crystal  space group  system  method  result  measured
SnZrCu2  P63/mmc  (10-13) face  r2SCAN  E_vac − E_F 4.14 eV  -
Ti2HfC2  C2/c  -  r2SCAN  formation energy per atom -0.83 eV per atom  -
In3Ir  Pnma  -  r2SCAN  formation energy per atom -0.27 eV per atom  -
Hf2V3Co  R-3m  (10-11) surface, no spin  r2SCAN  surface energy σ 2.71 J/m2  -
rhombohedral FeBiO3  R3c  -  HSE06  theoretical bandgap 3.41 eV  -
InZn2AgTe4  I-42m  -  HSE06  net magnetization 0.00 μB per atom  -
MnMoO4  P-1  -  r2SCAN+U  bulk modulus B_0 73 GPa  -
TiTeSe  P21/m  -  HSE06 with spin-orbit coupling  theoretical bandgap 0.00 eV  -
ordered Mg0.6Hg0.4S  I-4m2  -  HSE06 with spin-orbit coupling where it matters, at 300 K  valence-band DOS effective mass m_d* from HSE06 2.77 m₀  -
P4O6  P21/m  -  r2SCAN+rVV10  mass density 2.46 g/cm3; energy relative to the most stable decomposition products 191 meV atom⁻¹; E_coh per atom 4.75 eV per atom  density = 2.135 g/cm³ (monoclinic), cohesive energy = 4393.7 kJ/mol (enthalpy of atomisation at 298.15 K)
PtHfSi  Pnma  -  LDA  mass density 14.39 g/cm3; energy relative to the most stable decomposition products -103 meV atom⁻¹; total density of states (TDOS) at E_F 0.09 per eV per atom  -
In2Cd3Se6  R3  neutral Se vacancy (VSe)  r2SCAN  vacancy-induced change in total magnetic moment 0.00 μ_B  -
V16CoMg3O36  I4  -  r2SCAN+U  mass density 3.93 g/cm3; energy relative to the most stable decomposition products 62 meV atom⁻¹  -
Ti3La2O9  Pmmm  -  r2SCAN  volume 12.5 A^3/atom  -
CdErCsTe3  Cmcm  -  HSE06+D3  formation energy per atom -1.25 eV per atom  -
fresnoite-type TiSr2Si2O8  -  -  HSE06  volume 13.8 A^3/atom  volume = 13.38 Å³/atom (293 K, diffraction)